DFT results

crystal, symmetry, case, expt., method, result
HfTiVMoO8, P2, -, -, PBEsol, D(E) averaged from about 0.4 eV below to about 0.4 eV above EF 0.442 states/eV per atom; spin polarization near the Fermi level 74.05 %; max. atomic spin moment ms 1.379 μ_B
Hf2Nb2C2PN, No. 139, "O on the N site (O_N), site fraction 1/4", -, PBE, D(E) averaged from about 0.4 eV below to about 0.4 eV above EF 0.397 states/eV per atom
Ti2Ni2Cu2Al9, No. 156, "Co on the Ni site (Co_Ni) (next to 8 Al and 3 Ti), 25% Co-doped", -, r2SCAN, D(E) averaged from about 0.4 eV below to about 0.4 eV above EF 0.432 states/eV per atom
3R-AgNiO2, -, -, "AgNiO2 (2H hexagonal, charge-ordered sqrt3 x sqrt3 cell, P6322): ordered moment = 1.522 μB (for Ni, 4 K, neutron powder diffraction)", LDA, D(E) averaged from about 0.4 eV below to about 0.4 eV above EF 0.539 states/eV per atom; spin polarization near the Fermi level 51.01 %; max. atomic spin moment ms 0.570 μ_B